r2SCAN run on trigonal ZnSi4C4 in P-3m1 finished: V/N = 11.5 A^3/atom
r²SCANh run on monoclinic Mn2PdF6 in Cm finished: V/N = 13.4 A^3/atom
r²SCAN+rVV10 run on tetragonal Mg2GeP2Se in I-4m2 finished: V/N = 23.1 A^3/atom
r²SCAN+rVV10 run on cubic LiMgAgSi in F-43m finished: V/N = 15.8 A^3/atom
r2SCAN run on LaNbO4 in I41/a finished: V/N = 14.2 A^3/atom [measured: LaNbO4 (C2/c): volume 13.95 Å³/atom (diffraction)]
r2SCAN run on monoclinic Fe2Ga3N5 in C2 finished: V/N = 11.4 A^3/atom
r²SCAN+U run on CaV2O6 in C2/m finished: V/N = 12.3 A^3/atom
r²SCAN+U run on rhombohedral Zn7NiO8 in R3m finished: V/N = 11.8 A^3/atom
r²SCAN+rVV10 run on monoclinic TlInGaI3 in P21/m finished: V/N = 35.6 A^3/atom
r²SCAN+D4 run on rhombohedral TaBS in R3m finished: V/N = 14.4 A^3/atom
r2SCAN run on Heusler ScAg2In finished: V/N = 19.1 A^3/atom [measured: volume 18.97 Å³/atom (diffraction)]
r²SCAN+rVV10 run on Nb3As2Te2 in P-3m1 finished: V/N = 21.6 A^3/atom
r2SCAN run on C15 PrFe2 in Fd-3m finished: V/N = 17.8 A^3/atom
r2SCAN run on tetragonal InTe in I4/mcm finished: V/N = 33.3 A^3/atom [measured: InTe (Fm-3m): volume 29.22 Å³/atom (diffraction)]
r2SCAN run on russellite Bi2WO6 finished: V/N = 13.9 A^3/atom [measured: volume 13.55 Å³/atom (diffraction)]
r2SCAN run on cubic BaRu2H6 in Fd-3m finished: V/N = 9.6 A^3/atom